Co$_2$Ni$_3$Cu$_2$ in R3m (-3% biaxial strain in the (0001) plane, other dimensions held) was studied in AM05, where its net moment equals 0.68 μB/atom. monoclinic InGaAl2P4 in Pm (-1.5% uniaxial deformation along [010]) was studied in PBEsol (remark: doubtful), where its mean electron mass equals 0.34 m_e. BaCoOSe in Cmcm was studied in PBEsol, where its density of states within about 0.2 eV of the Fermi level equals 0.598 states/eV per atom, its spin polarisation near the Fermi level equals -57.39 % and its largest spin moment on one atom equals 2.234 μB. FeNi in Pm$\bar{3}$m was studied in PET-OMat-S (machine-learned potential), where its volume equals 11.4 Å³/atom. In experiments on FeNi (P4/mmm), the volume is 11.49 Å³/atom (diffraction). A freestanding sheet of silicon phosphide (SiP) was studied in r2SCAN+D3(BJ), where its ionization energy equals 6.01 eV. Within WC, alpha-cadmium sulfate in Pmn2$_1$ is found to have a theoretical band gap of 2.93 eV. cubic perovskite strontium titanate was studied in AM05, where its mean electron mass equals 0.54 m_e. When it is measured, the electron mass is 1.3 m_e (density-of-states, degenerate n-type, Schottky barrier tunnelling). Within RPBE, rock-salt zirconium carbide in Fm$\bar{3}$m is found to have a volume of 13.2 Å³/atom. As measured, it has a volume of 12.98 Å³/atom (298 K, diffraction). Within PET-OMAD-S (machine-learned potential), ZrTiSi$_2$ in Pmn2$_1$ is found to have a bulk modulus of 141 GPa. Within PBE, Ca3ZnO4 in Imm2 is found to have a hole mass (harmonic mean over directions) of 1.004 m_e. 9R lithium was studied in LDA, where its volume equals 18.9 Å³/atom. When Li (R-3m) is measured, the volume is 21.06 Å³/atom (20 K, diffraction). Within SevenNet-0 (machine-learned potential), Co2NiPt in I4/mmm is found to have a bulk modulus of 201 GPa. W$_4$S$_3$Se$_5$ in Cm (+1.5% biaxial strain in the (100) plane, other dimensions held) was studied in PBE+D3(BJ), where its hole mass (harmonic mean over directions) equals 0.696 m_e, its energy relative to the unstrained cell equals 6.514 meV/atom and its mean in-plane stress, positive in tension equals 3.683 GPa. Within PBEsol, Zn2SSe in P3m1 is found to have an energy of formation of -0.72 eV/atom. hafnium nitride (HfN) in P6$_3$/mmc was studied in AM05 (remark: doubtful), where its mean Fermi velocity equals 5.123 10⁵ m/s. Within r2SCAN+rVV10, NbSnS$_3$Se in P3m1 is found to have a volume of 21.7 Å³/atom.